DFT results

compound & space group & case & functional & remark & result & measured \\
\hline
Y₃Rh₂Au & P4/mmm & - & PBEsol & - & compression modulus 111 GPa & - \\
Ba₈LaYC₁₀ & P4 & - & MACE-MPA-0 (machine-learned potential) & doubtful: it relaxed to a cell whose proportions differ from the given one's by over 8%; without LO-TO splitting & highest phonon wavenumber at q = 0 (without LO–TO splitting) 284 cm-1 & - \\
NbP₂ & C2/m & - & HSE06 & - & volume per atom 15.7 Å^3/atom & - \\
Sc2TeN & P4/mmm & - & WC & - & electronic density of states near the Fermi level (within about 0.2 eV) 0.376 states/eV per atom; average Fermi velocity 5.883 10⁵ m/s & - \\
Hf₃AlN₂ & Immm & - & r²SCAN & - & volume per atom 14.7 Å^3/atom & - \\
zinc-blende ZnSe & F-43m & - & WC & - & ν_H 0.312; polycrystalline longitudinal elastic wave velocity v_l 4.412 km s⁻¹; aggregate shear-wave velocity V_S 2.305 km s⁻¹; Debye temperature from elastic wave velocities 272.8 K & Poisson's ratio = 0.28 (polycrystal, CVD), longitudinal speed of sound = 4.27 km/s (298 K), transverse speed of sound = 2.46 km/s, Debye temperature = 289 K (calorimetric, low-temperature heat capacity) \\
ZrSe₂O₆ & P3̄m1 & +3% biaxial strain in the (0001) plane & DSH & - & calculated band gap 6.47 eV & - \\
Y3TaO7 & Cmcm & - & r²SCANh & - & calculated band gap 4.86 eV & - \\
ZrNbCN & Pmma & +1% biaxial strain in the (001) plane & SevenNet-0 (machine-learned potential) & - & elastic strain energy 3.223 meV atom⁻¹; mean biaxial stress (tension positive) 4.334 GPa & - \\
Al5NPAs3 & R3m & - & PET-MAD-S 1.6 (machine-learned potential) & - & compression modulus 83 GPa & - \\
ZrAuSn & P6₃/mmc & - & SCAN+rVV10 & doubtful: it includes the strain energy of another functional's geometry & ΔH_f -0.62 eV atom⁻¹ & - \\
HfTiVS₆ & P3m1 & on the lattice of HfTiVSe6 & PBEsol+DMFT & - & maximum long-time d-shell magnetic moment in the paramagnetic phase 0.997 μB; instantaneous d-shell moment (maximum over sites) 1.901 μB; quasiparticle mass enhancement 1.960 & - \\
FePtSe & P3̄m1 & - & r²SCAN+D3(BJ) & - & power reflection coefficient at 589 nm 41.63 %; real refractive index (589 nm) 2.549; imaginary part of the refractive index at 589 nm 2.207; real refractive index (193 nm) 1.752; imaginary part of the refractive index at 193 nm 1.784 & - \\
Cs₂SrClI₃ & Immm & - & r²SCAN & - & ΔH_f -2.13 eV atom⁻¹ & - \\
Cs₂LiBiCl₆ & Fm3̄m & on the lattice of Cs2LiInCl6 & r²SCAN & - & compression modulus 35 GPa & - \\
BaLaMn₂S₅ & P4/mmm & -0.75% biaxial strain in the (001) plane & r²SCAN & - & electronic density of states near the Fermi level (within about 0.2 eV) 0.169 states/eV per atom; spin polarization around the Fermi energy 69.18 %; maximum atom-resolved spin moment 3.921 μB & - \\
NbRuNiSi3 & R3m & - & PBEsol & - & ΔH_f -0.41 eV atom⁻¹ & - \\
Co4Al3Si & P4/mmm & - & PBEsol & - & electronic density of states near the Fermi level (within about 0.2 eV) 0.518 states/eV per atom; spin polarization around the Fermi energy 19.60 %; G_Hill 107.5 GPa; Young's modulus E in the Hill approximation 273.7 GPa; elastic stiffness coefficient c11 309.4 GPa; elastic stiffness coefficient c12 148.3 GPa & - \\
ZrRhAl₅ & P4/mmm & -2.4% biaxial strain in the (100) plane, other dimensions held & r²SCAN & doubtful & elastic strain energy 20.82 meV atom⁻¹ & - \\
KRuBi₂O₆ & R3 & - & SevenNet-l3i5 (machine-learned potential) & without LO-TO splitting & highest phonon wavenumber at q = 0 (without LO–TO splitting) 542 cm-1 & - \\
Zn2SSe & R3m & - & MACE-MPA-0 (machine-learned potential) & - & E − E(Cm) -1.04 meV atom⁻¹ & - \\
MoAs2 & C2/m & +1.2% biaxial strain in the (001) plane & HSE06 & - & calculated band gap 0.00 eV & unstrained MoAs2 (C2/m): band gap = 0 eV (a metal, no gap) \\
ordered In₀.₅Al₀.₅P₀.₅Sb₀.₅ & P3m1 & - & SCAN+rVV10 & - & volume per atom 26.8 Å^3/atom & - \\
MnCo₄Ni & P2/m & - & SevenNet-0 (machine-learned potential) & - & minimum optical phonon frequency ω_min at the Γ point (imaginary modes negative) 95.06 cm-1 & - \\